{"formula": "YCu4In", "sg": "No. 216", "xc": "r2SCAN", "calculated bandgap [eV]": 0.00}
{"formula": "Au2MnRhS4", "sg": "P2/c", "case": "2 + 2 superlattice", "xc": "LDA", "calculated bandgap [eV]": 0.00}
{"formula": "CuAuSn", "sg": "I4/mmm", "xc": "HSE03+SOC", "calculated bandgap [eV]": 0.00}
{"formula": "SrMgPd2Si2", "sg": "No. 164", "xc": "HLE17", "calculated bandgap [eV]": 0.00}
{"formula": "ordered InSe0.5S0.5", "sg": "No. 123", "case": "3/3 superlattice", "xc": "HSE12s", "calculated bandgap [eV]": 0.00}
{"formula": "MnSeTe", "case": "2D sheet", "xc": "PBEsol", "calculated bandgap [eV]": 0.00}
{"formula": "BaHgO2", "sg": "No. 166", "xc": "r2SCAN", "remark": "doubtful: two programs disagree under PBEsol", "calculated bandgap [eV]": 2.75}
{"formula": "Fe3Ir4Cu", "sg": "No. 123", "xc": "PBEsol+DMFT", "remark": "not the ground state", "calculated bandgap [eV]": 0.00}
{"formula": "Zr2PdAuGa2", "sg": "No. 187", "case": "1/1 superlattice", "xc": "LDA", "calculated bandgap [eV]": 0.00}
{"formula": "Pb3SnSe2S2", "sg": "No. 25", "case": "1/1 superlattice", "xc": "mBJ", "calculated bandgap [eV]": 0.80}
{"formula": "rocksalt InAs", "xc": "TPSS", "calculated bandgap [eV]": 0.00, "lab value": "InAs (zinc blende, F-43m): band gap = 0.42 eV"}
{"formula": "Al2Te3", "sg": "No. 109", "xc": "r2SCAN", "calculated bandgap [eV]": 2.09, "lab value": "Al2Te3 (phase not stated): band gap = 2.5 eV"}
{"formula": "ordered SrAgBiSe1.5S1.5", "sg": "No. 2", "case": "2/2 superlattice", "xc": "GW (G0W0 from r2SCAN)", "calculated bandgap [eV]": 1.67}
{"formula": "HfNiGe", "sg": "P-6m2", "xc": "OFR2", "calculated bandgap [eV]": 0.00}
{"formula": "NbSeTe", "case": "sheet, two layers, parallel, Se over a hollow", "xc": "r2SCAN+rVV10", "calculated bandgap [eV]": 0.00}
{"formula": "SmInTe2", "sg": "R-3m", "xc": "HSE06", "calculated bandgap [eV]": 0.00}
{"formula": "In3Ga3As2Sb4", "sg": "No. 21", "case": "2/2 superlattice", "xc": "HSE06", "calculated bandgap [eV]": 0.00}
{"formula": "YNiPtB2C", "sg": "No. 67", "case": "1/1 superlattice", "xc": "WC", "calculated bandgap [eV]": 0.00}
{"formula": "K2AlInSb2", "sg": "Cm", "case": "1 + 1 superlattice", "xc": "HSE06", "calculated bandgap [eV]": 0.75}
{"formula": "ordered Hf2AuAl0.5In0.5", "sg": "No. 129", "case": "2/2 superlattice", "xc": "PBEsol", "calculated bandgap [eV]": 0.00}
{"formula": "ordered Cd0.75Mg0.25S", "sg": "No. 160", "xc": "GW (G0W0 from r2SCAN)", "calculated bandgap [eV]": 2.59}
{"formula": "ordered CuIn0.5Al0.5STe", "sg": "No. 1", "xc": "vdW-DF3-opt1", "calculated bandgap [eV]": 0.54}
{"formula": "Zr2Mn2Co2SnPb", "sg": "No. 115", "case": "1/1 superlattice", "xc": "PBEsol+DMFT", "remark": "not the ground state; doubtful: the cells may be in different spin or electronic states, so their differences needn't come from the stated change", "calculated bandgap [eV]": 0.00}
{"formula": "BiTaO4", "sg": "No. 141", "xc": "optB88-vdW", "calculated bandgap [eV]": 2.90, "lab value": "BiTaO4 (phase not stated): band gap = 2.7 eV"}